Simulation summary

Within r2SCAN meta-GGA, monoclinic Al1 Mg2 N12 Ti9 (space group P2/m, monoclinic) is found to have a redness a* less yellowness b* of -6.0.
Experiment gives Li1 O3 V1 (monoclinic, C2/c) a density of 3.0005 g/cm³. Within r2SCAN meta-GGA, monoclinic Li1 O3 V1 (space group P21/c, monoclinic) is found to have a density of 3.02 g/cm³, an energy above competing phases of -8 meV/atom and a cohesive energy of 5.49 eV/atom.
trigonal C2 La2 Y1 (space group P-3m1, trigonal) (spin-orbit: if heavy) was studied in phonons alone in r²SCAN, at 300 K, where its phonon-limited resistivity at 300 K in r2SCAN, with any correction for spin-orbit coupling equals 54.90 μΩ cm and its mean free path of electrons at 300 K in r2SCAN, with any correction for spin-orbit coupling equals 6.9 nm.
Experiment gives ReB2 (P63/mmc) a shear modulus of 276 GPa (polycrystal, 300 K, resonant ultrasound spectroscopy) and a Young's modulus of 712 GPa (polycrystal, nanoindentation). hexagonal ReB2 was studied in r2SCAN meta-GGA, where its shear modulus equals 292 GPa and its Young's modulus equals 686 GPa.
Ti3O5 (space group C2/m) was studied in r2SCAN meta-GGA, where its largest atomic moment equals 0.26 μB, its magnetisation equals 0.00 T, its size of the spin polarisation at Fermi level equals 0.00 % and its lead of parallel spins over the best other order equals -12 meV per magnetic atom.
Within r2SCAN meta-GGA, the monoclinic Ni3 Rh8(100) surface (space group C2/m, monoclinic) is found to have a surface energy of 2.6 J/m².
hexagonal Cu3 Lu4 Sn4 Zn1 (space group P63/mmc, hexagonal) was studied in r2SCAN meta-GGA, where its energy of formation equals -0.6 eV per atom.
Zn5Ga9Ge5BN20 (space group I-4) was studied in r2SCAN meta-GGA, where its least Grüneisen parameter of a zone-centre line above 50 cm⁻¹ equals -0.14, its highest zone-centre line's Grüneisen parameter equals 1.14, its highest zone-centre line's slope with pressure equals 4.51 cm⁻¹ per GPa, its highest vibration at Γ, without the longitudinal shift equals 781 cm⁻¹, its highest Raman-active line's slope with pressure equals 4.51 cm⁻¹ per GPa and its bulk modulus under hydrostatic pressure equals 198 GPa.
Within r²SCAN+rVV10, the trigonal Cu3 K1 O2(01-12) surface (space group P-3m1, trigonal) is found to have a surface energy of 0.4 J/m².
Within r²SCANh, TiGeWO6 (space group Cc) (remark: without LO-TO splitting) is found to have a top optical phonon of 996 cm⁻¹.
Within Meep, on r²SCAN, cubic Ru4 Sc3 Sn1 (space group Im-3m, cubic) (gap: HSE06, wavelength: 365, period: 100, width: 30, height: 100) is found to have a wire-grid extinction ratio at 365 nm of 32.9 dB and a wire-grid transmittance at 365 nm of 71 %.
K5V10O27F (space group Pm) (gap: HSE06, wavelength: 589, thickness: 500) was studied in an independent-particle absorption spectrum (r²SCAN, shifted to HSE06's gap), where its calculated height of the onset of absorption above the band gap equals 0.08 eV, its refractive index at 589 nm equals 2.10 and its birefringence at 589 nm equals 0.145.
triclinic Cu3 In6 Si1 Te13 Tl1 (space group P1, triclinic) was studied in r²SCAN+rVV10, where its volume equals 33 Å³ per atom.
rhombohedral Al3 Ge1 Sb3 Sn1 (space group R3m, rhombohedral) was studied in HSE06 hybrid DFT, where its calculated band gap equals 0.9 eV.
Within r2SCAN meta-GGA, Ba3SnS (space group Pnma) is found to have a calculated band gap of 0.9 eV.
Within Boltzmann equation in PET-MAD, on a structure that the potential relaxed and DFT didn't, trigonal Cu1 Lu1 Te2 (space group P3m1, trigonal) (temperature: 300) is found to have a mean lattice thermal conductivity at 300 K by the Boltzmann equation in a learned potential of 3.33 W/(m K), a lattice thermal conductivity in its best direction at 300 K by the Boltzmann equation in a learned potential of 3.67 W/(m K), a lattice thermal conductivity in its worst direction at 300 K by the Boltzmann equation in a learned potential of 2.66 W/(m K), a ratio of the best direction's lattice thermal conductivity to the worst's at 300 K by the Boltzmann equation in a learned potential of 1.38, a mean lattice thermal conductivity with one isotope of each element at 300 K by the Boltzmann equation in a learned potential of 3.35 W/(m K) and a mean width of the phonons, as a share of their frequency, at 300 K by the Boltzmann equation in a learned potential of 2.30 %.